DFT results

Calculations on RbK3Ni2C4 (P-3m1) with r2SCAN+rVV10 yield a magnetization M of 0.0 μB per atom.

With r2SCAN+D4, we obtain for triclinic BiAsI2Br4 (P-1, triclinic) a magnetization M of 0.0 μB per atom.

Calculations on CaMoO4 (Cmcm) with DFT (r2SCAN) yield a volume per atom of 16 Å^3/atom. In the lab, CaMoO4 (I41/a) shows a volume of 12.99 Å³/atom (298 K, diffraction).

Calculations on monoclinic CsPb$_2$InO$_6$ (C2/m) with r2SCAN+rVV10 yield a ΔE$_f$ of -1.4 eV atom⁻¹.

Calculations on MnNiSb2 (P-3m1) with r2SCAN+rVV10 yield a ρ$_{calc}$ of 7.82 g cm⁻³, a ΔE vs. competing phases of 64 meV atom⁻¹, a cohesive energy of 3.71 eV atom⁻¹ and a DOS at the Fermi level of 0.57 per eV per atom.

With hybrid DFT (HSE06), we obtain for La2Al3I12Br3 (R-3c) a computed VBM–CBM gap of 3.9 eV.

With r2SCAN+rVV10, we obtain for La2CuO4 (Cmce) a magnetization M of 0.0 μB per atom.

Calculations on trigonal Th$_3$O$_4$NH (P3m1) with DFT (r2SCAN) yield a bulk modulus K of 178 GPa.

With r2SCAN+U, we obtain for Rb2KCrO4 (P-1) a ρ$_{calc}$ of 3.57 g cm⁻³ and a ΔE vs. competing phases of 0 meV atom⁻¹.

With r2SCAN+rVV10, we obtain for NaBiTe2 (R-3m) a ρ$_{calc}$ of 6.27 g cm⁻³, a ΔE vs. competing phases of -62 meV atom⁻¹ and a cohesive energy of 2.82 eV atom⁻¹.

With hybrid DFT (HSE06), we obtain for HgWF6 (R-3) a computed VBM–CBM gap of 1.6 eV.

With DFT (PBE), we obtain for cubic Ir3ErB (Pm-3m, cubic) (remark: 4f levels left out) a computed VBM–CBM gap of 0.0 eV.

With DFT (r2SCAN), we obtain for tetragonal Cs$_2$CuF$_6$ (I4/mmm) a ρ$_{calc}$ of 4.14 g cm⁻³, a ΔE vs. competing phases of -42 meV atom⁻¹ and a cohesive energy of 3.39 eV atom⁻¹.

Calculations on TaRe2B6 (Cmcm) with DFT (PBE) yield a ρ$_{calc}$ of 11.97 g cm⁻³, a ΔE vs. competing phases of 91 meV atom⁻¹, a cohesive energy of 7.23 eV atom⁻¹ and a DOS at the Fermi level of 0.26 per eV per atom.

With DFT (r2SCAN), we obtain for hexagonal EuZr$_2$NbN$_4$ (P6$_3$/mmc) a computed VBM–CBM gap of 0.0 eV.

With DFT (PBE), we obtain for orthorhombic Hf$_3$Pt (Cmcm) a ΔE$_f$ of -0.5 eV atom⁻¹.